Computed values

Calculations on Y8Ge5Sb [I-4, tetragonal] with r²SCAN+rVV10 (remark: the magnetic order is undecided) yield a maximum local magnetic moment of 0.05 Bohr magnetons, a volume magnetization μ0M of 0.02 T and a Fermi-level spin polarization magnitude of 37 %.
With DFT-r2SCAN, we obtain for the (112) surface of Fe2Co4PdPt8Al [P4/mmm] a vacuum work function of 4.77 eV.
With DFT-r2SCAN, we obtain for the Ca4Cu3Ga (101) surface [Pmc21, orthorhombic] a surface energy per unit area of 0.73 J m-2.
Calculations on MoPt3 [Pmmn] with DFT-r2SCAN yield a formation enthalpy of -0.30 eV/atom.
With DFT-r2SCAN, we obtain for YAgTe2 [P-421m] a bulk modulus K of 45 GPa.
With DFT-r2SCAN, we obtain for Ag3SiO4 [P4/nmm, tetragonal] a net magnetization of 0.10 μB per atom.
With DFT-r2SCAN, we obtain for the ScNiAl (112) surface [Cmcm, orthorhombic] (ISPIN = 1) a vacuum work function of 3.37 eV.
Calculations on SnAs2O7 [P21, monoclinic] with DFT-r2SCAN yield a net magnetization of 0.00 μB per atom.
Calculations on the (0001) surface of Mg2CoGa [P63/mmc] with r²SCAN+rVV10 yield a surface energy per unit area of 0.91 J m-2.
Calculations on Sc2O3 [C2/m] with DFT-r2SCAN yield an average volume per atom of 12.0 Å3/atom. Experimentally, Sc2O3 (Ia-3) has a volume of 11.96 Å³/atom (diffraction).
With DFT-r2SCAN, we obtain for the TmCu3I6 (2-1-12) surface [P-31m, trigonal] a surface energy per unit area of 0.14 J m-2.
With DFT-r2SCAN, we obtain for V_Ag (q = 0) in Cs2AgSbTe4 [Fddd, orthorhombic] a vacancy-induced change in total magnetic moment of 0.00 Bohr magnetons.
Calculations on the TlRe2O8 (001) surface [P-1, triclinic] with band alignment in G0W0 (on r²SCAN's bands) yield an E_vac − E_VBM (G0W0, lowest-energy surface) of 9.97 eV and an E_vac − E_CBM (G_0W_0) of 5.65 eV.
Calculations on Y2Sc3RuSn2 [P4/mmm] with DFT-r2SCAN (remark: the magnetic order is undecided) yield a net magnetization of 0.00 μB per atom.
With LDA against the same mixture relaxed again, we obtain for Th2O3Te [P4/nmm, tetragonal] (compare: mixture) an E(compound) − E(competing-phase mixture) in DFT-LDA of 14 meV/atom.
Calculations on CaIn2S4 [Fddd, orthorhombic] with r²SCAN+rVV10 yield a net magnetization of 0.00 μB per atom.